First-principles data

compound  space group  system  functional  remark  result  experiment
C15 Rh2Sr  -  neutral C at an interstitial site (C_i), 24-atom supercell, Sr-rich conditions  DFT-PBEsol  doubtful  formation energy -0.22 eV  -
N2ScY  #123  (110) facet, 7.1 Å thick film  MACE-MPA-0 (machine-learned potential)  -  surface energy 1.05 J/m²  -
Bi2GeTe4  #160  -  DFT (LDA)  -  elastic constant C44 37.94 GPa; Poisson's ratio (Hill average) 0.234  -
rocksalt potassium fluoride  -  -  HSE06@PBE  -  calculated smallest direct gap 8.088 eV  band gap 10.8 eV (rock salt, mostly low-temperature values)
HfMoSi  #62  (001) facet, 4.1 Å thick film  PET-MAD-S 1.6 (machine-learned potential)  -  surface energy 2.69 J/m²  -
ordered Sn0.375Si0.625  #215  -  GFN1-xTB (tight binding)  -  shear modulus (Hill average) 25.67 GPa; Young's modulus (Hill average) 68.90 GPa; highest zone-centre vibration of the computed cell 436.5 cm⁻¹; energy of mixing from Si and Sn in the Fd-3m structure 144.7 meV/atom; Poisson's ratio (Hill average) 0.342; Vickers hardness (empirical estimate) 3.876 GPa  -
ZrO2  -  (100) film, about 7 Å thick  HSEsol  -  calculated band gap 4.98 eV  -
AgCl2Li  #31  neutral H at an interstitial site (H_i), biaxially strained by +0.5% in the (001) plane, cell of 32 atoms  DFT-HSE06  -  calculated widest gap near the Fermi level 1.833 eV; calculated gap between filled and empty levels 1.326 eV; net spin moment of the cell 1 μB; largest spin moment on one atom 0.199 μB  -
ordered Sn0.25Si0.75O2  #3  -  DFT-PBEsol  -  mean electron effective mass 0.36 electron masses  -
cobalt diphosphide  #14  (100) facet, 10.1 Å thick film  DFT-PBE  -  ionization potential 5.17 eV  -
gallium phosphide  -  (110) film, approximately 10 Å thick  r2SCAN+D3(BJ)  -  ionization potential 5.60 eV  -
Janus SnSSe  P3m1  -  PBEsol+D3  -  calculated band gap 0.63 eV  SnSSe (alloy, P-3m1): band gap 1.59 eV (nanostructure, diffuse reflectance)
delta′-niobium nitride  #194  (10-10) facet, 7.8 Å thick film  PET-MAD-S 1.6 (machine-learned potential)  -  surface energy 2.34 J/m²  -
MnNiTe2  #166  -  DFT-PBEsol  -  density of states within about 0.2 eV of the Fermi level 0.519 states/eV per atom; mean Fermi velocity 4.533 10⁵ m/s; spin polarisation near the Fermi level 14.59 %; largest spin moment on one atom 3.703 μB  -
InTl  #166  Cd atom occupying a Tl lattice site (CdTl), Cd doping level: 6.25%  DFT-r2SCAN  -  density of states within about 0.4 eV of the Fermi level 0.573 states/eV per atom  -
CaBe2As2  P-3m1  (11-20) surface, 7.7 Å film  DFT-PBEsol  -  surface energy 0.76 J/m²  -